With r2SCAN, we obtain for ullmannite-type PdSbSe (100) an E_ads(O) from r2SCAN of 1.49 eV, an OH adsorption energy (r2SCAN) of 0.22 eV and an E_ads(O) − E_ads(OH) (r²SCAN) of 1.28 eV.
Calculations on interstitial Ni in Ag2ZnIn2S5 in Cm with the study of a defect (r2SCAN, against HSE06's band edges) yield a defect formation energy for a midgap Fermi level, minimized over the allowed atomic chemical potentials of 1.32 eV and a midgap interstitial formation energy E_form relative to the elemental phase of 1.03 eV.
Calculations on BaSr4O5 in I4/m with r2SCAN yield an atomic volume of 18.0 Å³ per atom.
With PBEsol, we obtain for Rh2Sn in Pnma a ρ of 11.60 g/cm3, a formation energy with respect to competing phases of -6 meV per atom and a total density of states (TDOS) at E_F of 1.01 per eV per atom.
With r2SCANh, we obtain for Cu2GeTeS2 in Cc a magnetic moment of 0.00 μ_B/atom.
Calculations on a substitutional vanadium impurity at the Zr site in polar orthorhombic zirconium dioxide with the study of a defect (r2SCAN, along one configuration coordinate) yield a full width at half height of the defect luminescence band at 300 K of 0.63 eV and a defect Huang-Rhys factor S of 18.2.
Calculations on CuNiSe2 in P3m1 with r2SCAN yield a ρ of 6.48 g/cm3, a formation energy with respect to competing phases of 94 meV per atom, a cohesive energy E_c of 3.60 eV/atom and a total density of states (TDOS) at E_F of 0.49 per eV per atom.
Calculations on TlPd2Se3 in P-3m1 with r2SCAN+rVV10 yield a ρ of 8.04 g/cm3, a formation energy with respect to competing phases of -49 meV per atom, a cohesive energy E_c of 3.67 eV/atom and a total density of states (TDOS) at E_F of 0.04 per eV per atom.
Calculations on Mn3Fe (010) in P1 with r2SCAN yield a surface energy σ of 1.96 J/m^2.
Calculations on Bi2SeS2 in R-3m with r2SCAN+rVV10 yield a shear modulus of 21 GPa and an E of 52 GPa.
With a search for surface states (r2SCAN+rVV10), we obtain for AgGaTeSe in I212121 (remark: may differ on a face or cut of like energy) a calculated in-gap extent of unoccupied surface states below the bulk CBM of 0.00 eV, a calculated extension of filled surface states into the gap from the valence band edge of 0.00 eV and a calculated total extent of surface states into the band gap of 0.00 eV.
With r2SCAN+U, we obtain for MnCr8Hf7F48 in P-1 (remark: the magnetic order is undecided) a magnetic moment of 0.55 μ_B/atom.
Calculations on Th8Pd30Zn2N in P4/mmm (NM calculation) with r2SCAN yield an atomic volume of 17.5 Å³ per atom.
With r2SCAN, we obtain for Mn5Os3 in Cmmm a shear modulus of 108 GPa and an E of 271 GPa.
Calculations on Pu6HfO12 in R-3 with r2SCAN yield a magnetic moment of 1.47 μ_B/atom.
Calculations on CuAl2-type Ta2Ni with r2SCAN+rVV10 yield a magnetic moment of 0.00 μ_B/atom.
Calculations on SrSn3Se4 in Pm with r2SCAN+rVV10 yield an atomic volume of 27.9 Å³ per atom.
With HSE06, we obtain for Sr3PbF8 in I4/mmm a calculated direct gap E_g^dir of 7.11 eV.
Calculations on strontium yttrium oxide in Pnma with G0W0 from r2SCAN yield a calculated QP gap at the G0W0 level of 6.07 eV. In experiments on SrY2O4 (Pnma), the band gap is 6.1 eV (vacuum-ultraviolet reflectance).
Calculations on Mg2CdZn2S5 in I-4m2 with DD-r2SCANH with spin-orbit coupling yield an excess of the smallest direct bandgap over the fundamental bandgap at the DD-r2SCANH level of 0.00 eV.
Calculations on MnCoGa in P3m1 with r2SCAN (remark: the magnetic order is undecided) yield a magnetic moment of 0.35 μ_B/atom.
Calculations on Pd4Ge in P-1 with r2SCAN yield a ρ of 11.06 g/cm3, a formation energy with respect to competing phases of 25 meV per atom, a cohesive energy E_c of 4.39 eV/atom and a total density of states (TDOS) at E_F of 0.48 per eV per atom.
Calculations on interstitial Mg in InSiTe3 in P-31m with a hydrogen-like model (on r2SCAN+rVV10's band mass) (remark: a hydrogen-like estimate) yield a donor ionization energy of 0.02 eV and an ionisation energy of the defect's deepest level with respect to the closer band edge of 0.06 eV.
Calculations on Al2SiS in I-42d with HSE06+D3 yield a calculated direct gap E_g^dir of 2.11 eV, a ρ of 2.27 g/cm3 and a formation energy with respect to competing phases of 137 meV per atom.
With PBEsol, we obtain for Nb2Se in C2/m an enthalpy of formation of -0.58 eV/atom.
Calculations on CaSnGeO5 in P-1 with r2SCAN yield a ρ of 5.06 g/cm3, a formation energy with respect to competing phases of -17 meV per atom and a cohesive energy E_c of 5.23 eV/atom.
With HSE06 (on a learned potential's structures, which DFT didn't relax again where its forces were small, with any size correction from that potential's own relaxations, and in HSE06's lattice), we obtain for Gd2ZrO5 in Cmcm an E_m (Cu_i, lowest-barrier path, HSE06) of 1.371 eV.
Calculations on Ca7MgPt24O48 in Cmmm with r2SCAN yield a ρ of 10.13 g/cm3, a formation energy with respect to competing phases of 1 meV per atom and a cohesive energy E_c of 4.84 eV/atom.
With r2SCAN+rVV10, we obtain for PtSbS in P213 a Wulff shape elongation of 1, an equilibrium morphology flatness of 1, an average surface energy of the equilibrium crystal shape of 0.589 J/m^2 and a 5 nm particle formation energy of -0.358 eV/atom.
Calculations on the neutral Hg vacancy in HgBeS2 in I-42d with r2SCAN yield a change in net spin moment caused by a single vacancy of 0.00 μ_B.
Calculations on CaRhCu in Imma with r2SCAN+rVV10 yield a shear modulus of 45 GPa and an E of 118 GPa.
With r2SCAN+U+rVV10, we obtain for TiV2O6 in Cm an enthalpy of formation of -2.65 eV/atom.